First-principles data

We ran LDA on Hf2SnSiO8 (space group I-4m2) (+3% biaxial strain in the (001) plane, other dimensions held) and found that its calculated band-gap energy is 3.10 eV. In the lab, LiBr (Fm-3m) shows an optical gap of 7.2 eV (lowest absorption peak). We ran PBE0 on rocksalt lithium bromide (space group Fm-3m) and found that its calculated band-gap energy is 7.10 eV.